Computed values

Formula & Symmetry & System & Theory & Result & lab value \\
\hline
Mg$_{6}$Te$_{5}$Se & #12 & uniaxial strain ε = -2.4% along [010] & WC & volume 25.0 Å³/atom & - \\
CaPb2Te3 & P-3m1 & - & GLLB-SC & theoretical smallest direct gap 2.043 eV & - \\
Ga$_{7}$N$_{2}$P$_{5}$ & #119 & - & GFN1-xTB (tight binding) & volume 19.7 Å³/atom & - \\
α-UH2O4 & - & (100) plane strained biaxially by +2% & SevenNet-l3i5 (machine-learned potential) & volume 11.3 Å³/atom & unstrained UH2O4 (Pbca): volume 12.59 Å³/atom (diffraction) \\
ZrSSe & #186 & in the unit cell of SnSSe & r2SCAN & electron effective mass 0.72 m_e & - \\
Ta2W4C3N3 & P3m1 & - & PBEsol & density of states within about 0.4 eV of the Fermi level 0.247 states/eV per atom; shear modulus (Hill average) 239.7 GPa; Young's modulus (Hill average) 594.5 GPa; elastic constant C11 686.0 GPa; elastic constant C12 229.8 GPa; elastic constant C13 188.3 GPa & - \\
Ba$_{2}$FePtO$_{6}$ & #225 & - & r2SCAN & density 7.914 g/cm³; mean distance to the nearest neighbour 2.177 Å; lattice constant a 8.050 Å; mean distance from the Ba site to its 3 nearest neighbours 2.846 Å & - \\
Ba$_{2}$Bi$_{2}$O$_{7}$ & #12 & under biaxial strain of -1.2% in the (010) plane & r2SCAN & volume 21.5 Å³/atom & - \\